crystal  symmetry  case  theory  remark  calculated band gap E$_g$ [eV]  experiment
rock-salt CsH  Fm-3m  -  r²SCAN  -  2.67  band gap 4.4 eV (at zero pressure)
hexagonal GeSiO$_4$  P6$_3$mc  -  r2SCAN+rVV10  -  5.06  -
Cd2ZnSeTe2  P3m1  -  PBE  -  0.40  -
tetragonal SrRuO$_3$  I4/mcm  +3% uniaxial strain along [110]  r²SCAN  -  0.00  unstrained SrRuO3 (Pnma): band gap 0 eV (a metal, no gap)
orthorhombic Mn$_3$CoNi$_2$P$_3$  Amm2  -  r²SCAN  -  0.00  -
tetragonal Hf$_2$SnSiO$_8$  I$\bar{4}$m2  -  PBE0  -  6.19  -
rhombohedral Pb$_3$TaPO$_8$  R3m  -  r²SCAN  -  3.23  -
tetragonal In$_2$AlSb$_3$  I$\bar{4}$m2  -  rev-vdW-DF2  -  0.00  -
BiTaSe4  P-6m2  +3% biaxial strain in the (0001) plane  r²SCAN  -  0.00  -
monoclinic HfTi$_3$Si$_4$  Pm  -  r²SCAN  -  0.00  -
GeTiO3  Pm-3m  -  PBEsol  -  2.02  -
hexagonal SnBeS$_2$  P$\bar{6}$m2  -  PW91  -  1.29  -
orthorhombic RbFeZr$_2$O$_6$  Amm2  -  PBE  not the ground state  0.78  -
TiMoN2  P-6m2  -  SCAN  -  0.00  -
orthorhombic Pb$_2$ZrTiO$_6$  Pmm2  -1.5% uniaxial strain along [100]  PBE  -  2.23  -
orthorhombic SrPbZrTiO$_6$  Pmm2  -  HSE03  -  3.42  -
hexagonal W$_3$MoS$_8$  P$\bar{6}$m2  -4.5% biaxial strain in the (0001) plane, other dimensions held  LDA  -  0.77  Mo0.25W0.75S2 (alloy, P63/mmc): band gap 2.27 eV (1 layer, 300 K, scanning tunnelling spectroscopy)
Ti2InN  P63/mmc  -  rSCAN  -  0.00  band gap 0 eV (Cr2AlC type, a metal, no gap)
monoclinic TiO  C2/m  -1% biaxial strain in the (001) plane  PBE  -  0.00  -
trigonal MgSnN$_2$  P3m1  on the lattice of MgGeN2  HSEsol  -  1.32  unstrained MgSnN2 (alloy, Fm-3m): band gap 2.3 eV
tetragonal WMoO$_6$  P4mm  -  r²SCAN  -  0.48  -
tetragonal Cs$_2$AgSbI$_6$  P4/mmm  +1.2% biaxial strain in the (100) plane  PBEsol  -  0.00  -
orthorhombic CdIn$_2$Se$_2$Te$_2$  Fmm2  -  HSE06@PBE  -  0.89  -
monoclinic Ca$_2$Ti$_2$MnO$_8$  C2/m  +2% biaxial strain in the (001) plane, other dimensions held  r2SCANh  -  3.51  -